| formula | space group | system | expt. | theory | remark | result |
|---|---|---|---|---|---|---|
| 2H-lanthanum(II) bromide | - | atomically thin sheet, 3 layers | - | PBE+D3(BJ) | - | cleavage energy 0.3 J/m^2 |
| monoclinic Ta3Zr2NbSn2 | Pm, No. 6 | - | - | PBE | - | mean atomic volume 20 Å3/atom |
| trigonal HfZr2CN2 | P-3m1, No. 164 | neutral Zr vacancy, 24-atom cell | - | vdW-DF-C09 | - | DOS near E_F (about ±0.4 eV) 0.162 states/eV per atom |
| orthorhombic HfZrTi3N5 | Imm2, No. 44 | - | - | r2SCAN+rVV10 | doubtful: it includes the strain energy of another functional's geometry | formation energy per atom -2.0 eV atom⁻¹ |
| rhombohedral HfSn2S6 | R-3, No. 148 | atomically thin sheet, 2 layers | - | PBE+D3(BJ) | - | electron affinity 5.8 eV |
| orthorhombic dipotassium triselenide (K2Se3) | Cmc21, No. 36 | - | a = 7.692, b = 10.408, c = 7.717 Å (diffraction, on the paper's own axes), density = 3.31 g/cm³ (directly measured, not X-ray density) | LDA | - | lattice constant a 7.350 Å; lattice parameter b 10.15 Å; cell length c 7.242 Å; density ρ 3.873 g/cm3; mean nearest-neighbour distance 2.733 Å; min. internuclear distance 2.421 Å |
| rhombohedral Li2HfWO6 | R3, No. 146 | Nb on the Hf site, 1 in 4 | - | PBE | - | lattice constant a 5.204 Å; cell length c 13.91 Å; mean dopant–neighbour distance over the 6 closest atoms 2.017 Å; relative variation of the volume per atom -0.338 % |
| rhombohedral MgHgSeTe | R3m, No. 160 | (11-20) surface plane, 8.9 Å film | - | r2SCAN | - | surface formation energy 0.3 J/m^2 |
| Ta2GaC MAX phase | P63/mmc, No. 194 | (11-20) surface plane, 7.7 Å film | - | PET-OMat-S (machine-learned potential) | - | surface formation energy 2.5 J/m^2 |
| monoclinic Be2Zn4Te2SSe3 | Cm, No. 8 | - | - | PET-OMat-S (machine-learned potential) | - | formation energy per atom -0.6 eV atom⁻¹ |
| Hf2SSe3 | Pm | sheet, 2 layers | - | rev-vdW-DF2 | - | electron affinity 5.3 eV |
| CsCl-type LiPb | - | - | formation enthalpy = -61.2 kJ/mol (β-brass type, 298 K) | PET-OMat-S (machine-learned potential) | - | formation energy per atom -0.3 eV atom⁻¹ |
| trigonal TaW2MoN4 | P-3m1, No. 164 | Bi on the Ta site, 1 in 4 | - | PBEsol | - | substitutional energy 6.7 eV |
| theta-Al2O3 | C2/m | - | Al2O3 (phase not stated): formation enthalpy = -1676 kJ/mol (298 K) | PBE+D3(BJ) | doubtful: it includes the strain energy of another functional's geometry | formation energy per atom -3.1 eV atom⁻¹ |
| rhombohedral ZrTiN2 | R-3m, No. 166 | neutral Ti antisite on the Zr site, 32-atom cell | - | PBE | - | DOS near E_F (about ±0.4 eV) 0.398 states/eV per atom |
| Sc2InGaO6 | P-3m1 | - | - | PBE | - | calculated energy band gap 2.2 eV |